compound	symmetry	system	method	remark	result	lab value
(10-10) trigonal Mg2CdO3 surface	P-3m1	film 8.1 angstroms in thickness	DFT (PBE)	-	surface energy γ 2.13 J/m²	-
orthorhombic tantalum nickel selenide	-	freestanding sheet, 2-layer	PBE+D3(BJ)	-	DOS near E_F (about ±0.2 eV) 0.207 states/eV per atom	-
(100) orthorhombic PtNiGe2 surface	Pmn21	film 5.4 angstroms in thickness	DFT (PBEsol)	-	DOS near E_F (about ±0.4 eV) 0.524 states/eV per atom	-
MgPbO3	R3c	(11-20) surface, 5.4 Å film	DFT-LDA	-	theoretical min. direct gap 0.685 eV	-
trigonal ordered Mg0.5Cd0.5Te	P3m1	bismuth on the tellurium site (Bi_Te) (next to 3 Cd and 1 Mg), on 1 of 18 sublattice sites	PET-OMat-S (machine-learned potential)	-	substitution energy E_sub 1.72 eV	-
Ba6SnSiO10	I-42m	-	vdW-DF-cx	doubtful: it includes the strain energy of another functional's geometry	formation energy -2.92 eV/atom	-
rhombohedral Ba3W2O9	R-3c	-	DFT (r2SCAN)	doubtful: it includes the strain energy of another functional's geometry	formation energy -2.89 eV/atom	-
SiC	R-3m	-	hybrid DFT (HSE06)	-	theoretical min. direct gap 2.662 eV	SiC (cubic, F-43m): smallest direct gap = 6.0 eV (300 K)
HfTe2	P-3m1	sheet, 3 layers	DFT (PBEsol)	-	DOS near E_F (about ±0.2 eV) 0.276 states/eV per atom	-
(110) rock-salt tantalum carbide surface	Fm-3m	film 6.3 angstroms in thickness	vdW-DF-C09	-	workfunction 4.08 eV	TaC (Fm-3m): work function = 3.7 eV (vacuum work function)
rhombohedral Ti2PbBiO6	R3	-	DFT-LDA	-	DOS near E_F (about ±0.2 eV) 0.341 states/eV per atom	-
Zn3CdTe2Se2	Cmm2	Sb substituting for Cd, 1 in 4	DFT (r2SCAN)	-	theoretical largest E_g near the Fermi energy 1.333 eV; theoretical energy gap between occupied and unoccupied states 0.000 eV	-
BiSb3Se2Te4	-	freestanding sheet	PBE+D3(BJ)	-	ionisation energy 5.09 eV	-
rhombohedral ordered AlAs0.5Sb0.5	R3m	neutral vacancy on the antimony sublattice (V_Sb), 28-site supercell	DFT-LDA	doubtful: the moment doesn't fit the electron count, so bands are partly filled on this k-mesh	total spin moment m_s of the cell 0.813 Bohr magnetons; highest spin moment of any atom 0.167 Bohr magnetons	-
(100) orthorhombic In3Ga2As4Sb surface	Imm2	film 4.2 angstroms in thickness	DFT (PBE)	-	ionisation energy 4.85 eV	-
cubic Ti2MnCo	Fm-3m	vanadium on the titanium site, on 1 of 16 sublattice sites	MACE-MPA-0 (machine-learned potential)	-	substitution energy E_sub 0.42 eV	-
(100) tetragonal SrAg2Sn2 surface	I4/mmm	film 6.9 angstroms in thickness	DFT (PBE)	-	workfunction 3.90 eV	-
rhombohedral InSbSeTe2	R3m	freestanding sheet, 2-layer	hybrid DFT (HSE06)	doubtful	EA 4.71 eV	-
orthorhombic Mg3ZnS2O2	Cmmm	-	SevenNet-0 (machine-learned potential)	-	B_0 99 GPa	-
orthorhombic ordered In0.5Ga0.5As	Pmc21	-	DFT (PBE)	-	ρ 5.219 g/cm³; mean distance to the closest neighbouring atom 2.538 Å; a 4.201 Å; b lattice parameter 7.307 Å; lattice parameter c 6.932 Å; average distance between As and its 4 nearest neighbours 2.587 Å	-
hexagonal As2Si3O9	P63/m	freestanding sheet, 1 layer thick	PET-OMAD-S+D3(BJ) (machine-learned potential)	-	cleavage energy E_cl 0.62 J/m²	-
Cu2O	Pn-3m	(111) surface, 4.9 Å film	AM05	-	EA 4.46 eV	Cu2O (cuprite, Pn-3m): electron affinity = 3.1 eV (300 K, approximate)
half-Heusler ScPtSb	F-43m	neutral scandium-on-antimony antisite (Sc_Sb), vs. pure elements, 24 atoms/cell	DFT (r2SCAN)	-	formation energy 1.70 eV	-
(11-20) rhombohedral ordered AlP0.5As0.5 surface	R3m	film 5.9 angstroms in thickness	DFT-LDA	-	EA 5.26 eV	-
trigonal SnSi2Ge3	P3m1	indium on the silicon site (In_Si) (site 2 of 2), on 1 of 8 sublattice sites	DFT (PBE)	-	DOS near E_F (about ±0.4 eV) 0.140 states/eV per atom	-
(001) theta-alumina surface	C2/m	film 21.9 angstroms in thickness	DFT (PBE)	-	EA 3.94 eV	Al2O3 (phase not stated): electron affinity = 1 eV
tetragonal lithium gallate	P4/mmm	-	MACE-MPA-0 (machine-learned potential)	-	volume per atom 8.7 Å³ per atom	LiGaO2 (Pna21): volume = 10.75 Å³/atom (diffraction)
cubic MoCoSi	F-43m	-	DFT (PBE)	-	volume per atom 14.2 Å³ per atom	-
rhombohedral bismuth triiodide	-	freestanding sheet, 2-layer	PBE+D3(BJ)	-	ionisation energy 6.38 eV	BiI3 (R-3): ionisation energy = 6 eV (film, ultraviolet photoelectron spectroscopy)
Ta2WSi6	-	(001) film, about 13 Å thick ({0001} on the underlying hexagonal axes), with Hf for the outermost Ta	DFT (PBE)	-	DOS near E_F (about ±0.2 eV) 0.437 states/eV per atom	-
(001) rutile vanadium dioxide surface	P42/mnm	film 4.2 angstroms in thickness	PET-OMat-S (machine-learned potential)	-	surface energy γ 1.67 J/m²	-
beta-Ga2Se3	Cc	(010) surface, 17.5 Å film	DFT (PBEsol)	-	EA 4.11 eV	-